Task: estimate the r2SCAN result for B2NP (P-4m2) (-1.5% biaxial strain in the (001) plane, other dimensions held).
Answer: theoretical smallest direct gap 1.508 eV

Task: estimate the r²SCAN+D4 result for zinc-blende GaP (F-43m).
Answer: theoretical smallest direct gap 2.441 eV
As measured, it has a smallest direct gap of 2.74 eV.

Task: estimate the HSE06 result for rhombohedral ordered Ga<sub>0.75</sub>Al<sub>0.25</sub>As (R3m, No. 160).
Answer: theoretical smallest direct gap 1.598 eV
As measured, Ga0.75Al0.25As (alloy, F-43m) has a band gap of 1.81 eV (film, 300 K, direct, reflectivity).

Q: What does PBE give for tetragonal BaFBr (P4/nmm, No. 129) (lattice fixed to that of BaFCl)?
A: The theoretical smallest direct gap is 4.739 eV.
Measurements on unstrained BaFBr (P4/nmm) find an optical gap of 7.6 eV (excitation spectrum threshold).

Q: What does PBE give for marcasite-type OsP<sub>2</sub>?
A: The theoretical smallest direct gap is 1.074 eV.

Q: What does PBE give for cubic Cu<sub>2</sub>O (Pn-3m, No. 224) (+0.5% uniaxial strain parallel to [001])?
A: The theoretical smallest direct gap is 0.575 eV.
When unstrained Cu2O (cuprite, Pn-3m) is measured, the band gap is 2.0 eV.

Task: estimate the RPBE result for fluorite-type BaF<sub>2</sub>.
Answer: theoretical smallest direct gap 6.658 eV
When BaF2 (Fm-3m) is measured, the smallest direct gap is 11.0 eV (fluorite, single crystal, Γ15-Γ1 interband transition, above exciton peak, reflection spectra).

Q: What does TASK give for trigonal HfSiC<sub>2</sub> (P3m1, No. 156) (under biaxial strain of +1.6% in the (0001) plane)?
A: The theoretical smallest direct gap is 2.203 eV.

Q: What does HSE06@PBE give for KAuF4 (I4/mcm)?
A: The theoretical smallest direct gap is 4.589 eV.

Task: estimate the GW (G0W0 from PBE) result for tetragonal AlB<sub>2</sub>N<sub>2</sub>P (I-4m2, No. 119).
Answer: theoretical smallest direct gap 2.216 eV

Task: estimate the PBEsol result for B1 BaS.
Answer: theoretical smallest direct gap 2.130 eV
Measurements on BaS (Fm-3m) find a smallest direct gap of 3.94 eV (NaCl structure, 2 K, at X).

Task: estimate the HSE06@PBE result for tetragonal TlInSe<sub>2</sub>.
Answer: theoretical smallest direct gap 1.127 eV
Experiment gives it a smallest direct gap of 1.36 eV (TlSe type, single crystal, forbidden direct transition, extrapolated to zero pressure, optical absorption).

Q: What does HSE06 give for rhombohedral AlScIn<sub>2</sub>N<sub>4</sub> (R3m, No. 160)?
A: The theoretical smallest direct gap is 2.810 eV.

Q: What does PBE give for tetragonal TiSiC<sub>2</sub> (P-4m2, No. 115)?
A: The theoretical smallest direct gap is 0.445 eV.

Task: estimate the HSE06 result for zinc-blende AlP (P = 6 GPa).
Answer: theoretical smallest direct gap 4.627 eV
Measurements on AlP (F-43m) at ambient pressure find a smallest direct gap of 3.56 eV (300 K).

Task: estimate the HSE06 result for MgZnSe2 (R-3m).
Answer: theoretical smallest direct gap 1.604 eV

Task: estimate the PBEsol result for B3 BeSe (uniaxial ε_[111] = +1.5%, ε<sub>⊥</sub> = 0).
Answer: theoretical smallest direct gap 4.088 eV
Experiment gives unstrained BeSe (zincblende, F-43m) a smallest direct gap of 5.5 eV (direct gap at zone centre).

Q: What does PBE0@PBE give for 2H-SnS<sub>2</sub> (P-3m1, No. 164) (under biaxial strain of -1% in the (0001) plane)?
A: The theoretical smallest direct gap is 3.402 eV.
Experimentally, unstrained SnS2 (CdI2 type, P-3m1) has a smallest direct gap of 2.88 eV (single crystal, forbidden direct transitions, optical absorption).

Task: estimate the GW (G0W0 from PBE) result for zinc-blende AlAs (F-43m, No. 216).
Answer: theoretical smallest direct gap 2.988 eV
Measurements on it find a smallest direct gap of 3.02 eV (298 K, at zone centre).

Task: estimate the GW (G0W0 from PBE) result for rock-salt NaCl (Fm-3m).
Answer: theoretical smallest direct gap 8.117 eV
In the lab, it shows an optical gap of 7.9 eV (lowest absorption peak).

Task: estimate the GW (G0W0 from PBE) result for half-Heusler HfNiSn (F-43m, No. 216) (P = 4 GPa).
Answer: theoretical smallest direct gap 1.845 eV

Task: estimate the PBEsol result for LiF (Fm-3m) (at 1.5 GPa).
Answer: theoretical smallest direct gap 9.155 eV
When LiF (Fm-3m) at ambient pressure is measured, the band gap is 13.6 eV (direct).

Q: What does PBEsol give for trigonal Y<sub>2</sub>O<sub>3</sub> (P-3m1, No. 164) (lattice fixed to that of La<sub>2</sub>O<sub>3</sub>)?
A: The theoretical smallest direct gap is 3.472 eV.
In experiments on unstrained Y2O3 (Ia-3), the band gap is 5.6 eV (approximate value).

Task: estimate the HSE06 result for RbYS2 (R-3m).
Answer: theoretical smallest direct gap 3.993 eV

Task: estimate the PBE0 result for delafossite ScCuO<sub>2</sub> (R-3m, No. 166).
Answer: theoretical smallest direct gap 4.386 eV
Experiment gives ScCuO2 (R-3m) an optical gap of 3.88 eV (3-layer polytype, powder, UV-vis absorption spectra).

Q: What does GW (G0W0 from LDA) give for B1 RbI?
A: The theoretical smallest direct gap is 5.982 eV.
Experiment gives RbI (Fm-3m) a band gap of 6.24 eV (from Wannier series limit, n=1 and 2 lines, optical exciton series).

Q: What does PBE give for AlNbO4 (C2/c)?
A: The theoretical smallest direct gap is 2.794 eV.

Q: What does rev-vdW-DF2 give for hexagonal KSnSb (P6<sub>3</sub>mc, No. 186)?
A: The theoretical smallest direct gap is 0.421 eV.

Task: estimate the GW (G0W0 from PBE) result for wurtzite GeC (P6<sub>3</sub>mc, No. 186) (under biaxial strain of +1% in the (0001) plane).
Answer: theoretical smallest direct gap 3.526 eV

Task: estimate the LDA result for half-Heusler TiNiGe (F-43m).
Answer: theoretical smallest direct gap 1.350 eV

Q: What does PBEsol give for cubic Cs<sub>2</sub>TiCl<sub>6</sub> (Fm-3m, No. 225) (under biaxial strain of -0.8% in the (001) plane)?
A: The theoretical smallest direct gap is 2.219 eV.

Task: estimate the PBE0@PBE result for Ruddlesden-Popper Ba<sub>2</sub>SnO<sub>4</sub> (I4/mmm, No. 139) (P = 1.5 GPa).
Answer: theoretical smallest direct gap 5.612 eV